Calculated properties

compound; symmetry; case; observed; theory; remark; result
Ti6C2O; P42/mnm; B_C, doped with 25% boron; -; r2SCAN meta-GGA; -; "a-axis length 5.006 angstrom; unit cell dimension c 9.325 angstrom; average bond length at the dopant site (6 nearest neighbors) 2.167 angstrom; change in average atomic volume 1.706 %"
Pt2Cu; Cmcm; -; -; WC; doubtful: it includes the strain energy of another functional's geometry; formation energy from the elements -0.1 eV per atom
LaFeSn3; I4mm; Ni_Fe, 1 out of 5; -; r2SCAN meta-GGA; -; "a-axis length 4.696 angstrom; unit cell dimension c 10.86 angstrom; average bond length at the dopant site (5 nearest neighbors) 2.512 angstrom; change in average atomic volume -0.080 %"
Bi2OSF2 (110) surface; Pmc21; film 6.9 angstroms in thickness; -; HISS+SOC; doubtful: it includes the strain energy of another functional's geometry; surface formation energy 0.3 J m⁻²
MnVP2O8F2; P-1; neutral F vacancy, 28-atom cell; -; HSE06 hybrid DFT; -; "theoretical energy of the lowest unoccupied state relative to the highest occupied state 1.262 eV; net spin magnetization integrated over the cell 9 Bohr magnetons; maximum local spin moment 3.491 Bohr magnetons"
Pt3Ni; R-3m; -; -; HSE03; -; net magnetization 0.5 μB/atom
La2ZnO4; C2/m; -; -; r2SCAN0+SOC; -; "theoretical width of the largest electronic gap close to E_F 5.624 eV; theoretical energy of the lowest unoccupied state relative to the highest occupied state 5.624 eV"
Au5CuSn6; P-31m; -; -; r2SCAN meta-GGA; -; average DOS within approximately ±0.4 eV of the Fermi level 0.341 states/eV per atom
WPt6Ag; P4/mmm; neutral W vacancy, 32-atom cell, from the pure elements; -; r2SCAN meta-GGA; -; defect formation energy 1.7 eV
SrSbVO5; P-1; -; -; PET-OMat-S+D3(BJ) (machine-learned potential); -; Debye temperature derived from elastic moduli 320.1 K
La5Zn2Sn; I4/mcm; In substituting for Zn, 1 in 8; -; r2SCAN meta-GGA; -; "a-axis length 8.645 angstrom; unit cell dimension c 13.31 angstrom; average bond length at the dopant site (9 nearest neighbors) 3.334 angstrom; change in average atomic volume 0.937 %"
IrIn3; P42/mnm; Tl_In (2-fold site), 1 out of 24; -; DFT (PBEsol); -; energy of substitution 0.5 eV
ordered Tl2S0.5Se0.5; P-1; -; -; HSEsol; -; volume per atom 31 Å³ per atom
CdO (cadmium monoxide); P63/m; (0001)-oriented surface, film 5.6 angstroms in thickness; bulk CdO (Fm-3m): optical gap = 2.5 eV; DFT (PBEsol); -; theoretical band gap E_g 1.2 eV
Hf3Au2CuAl3; P31m; Al_Hf[0], 27-site supercell; -; r2SCAN meta-GGA; -; "mean outward NN displacement Δr around the defect -0.009 angstrom; maximum host-atom displacement Δr_max 0.085 angstrom"
Nb6C3N; R3; P substituting for C (site 1 of 3), 1 in 12; -; MS-B86bl; doubtful: it includes the strain energy of another functional's geometry; energy of substitution 1.2 eV
Zr4N3; I4/mmm; -; -; HSEsol; -; theoretical band gap E_g 0.0 eV
BaRuO3 (barium ruthenium trioxide); P63mc; Fe_Ru, doped with 25% iron; -; PBEsol+SOC; doubtful: the cells may be in different spin or electronic states, so their differences needn't come from the stated change; average DOS within approximately ±0.4 eV of the Fermi level 0.510 states/eV per atom
Al2V2O7 (001) surface; C2/c; film 9.7 angstroms in thickness; -; MGGAC; -; net magnetization 0.2 μB/atom
BaPtSi3; I4mm; (100) surface, 6.6 Å film; bulk BaPtSi3 (I4mm): band gap = 0 eV (a metal, no gap); HSE06 hybrid DFT; -; theoretical band gap E_g 0.0 eV
AgCdInS3 (010) surface; Cm; film 6.1 angstroms in thickness; -; EV93; -; ionization potential 5.3 eV
CoGa2Al6 (10-10) surface; P-62m; film 17.8 angstroms in thickness; -; HSE03; -; theoretical band gap E_g 0.0 eV
BaSn2O3; Imma; (100) surface, 9.2 Å film; -; MS-B86bl; -; ionization potential 4.1 eV
La3ZnAl3Si2 (10-10) surface; P-62m; film 18.7 angstroms in thickness; -; DFT-LDA; -; vacuum work function 2.7 eV
HfZrZn4; F-43m; Y substituting for Hf, 1 in 4; -; r2SCAN+rVV10; -; energy of substitution -0.1 eV
MgInAlO4; Cm; neutral O interstitial, 28-atom cell, from the pure elements; -; r2SCAN meta-GGA; -; defect formation energy 1.5 eV
LaGaGe; P3m1; -; -; r2SCAN meta-GGA; -; "a-axis length 4.225 angstrom; unit cell dimension c 4.604 angstrom"
LaPd2Au (001) surface; Pmma; film 13.7 angstroms in thickness; -; r2SCAN meta-GGA; -; average DOS within approximately ±0.2 eV of the Fermi level 0.380 states/eV per atom
Cu2MoSe4; P-42m; two-dimensional structure, 1-layer; -; LAK; -; CBM depth below vacuum 4.3 eV
KRhSe2; R-3m; Ba substituting for K, 25% Ba; -; HSE06 hybrid DFT; -; "theoretical width of the largest electronic gap close to E_F 1.623 eV; theoretical energy of the lowest unoccupied state relative to the highest occupied state 0.000 eV"
Li2RuSnO6; Pnn2; -; -; DFT (PBEsol); without LO-TO splitting; maximum zone-center phonon frequency (no LO-TO splitting) 704 cm-1
GdCu2Ge2; I4/mmm; -; -; PET-OMat-S (machine-learned potential); without LO-TO splitting; maximum zone-center phonon frequency (no LO-TO splitting) 251 cm-1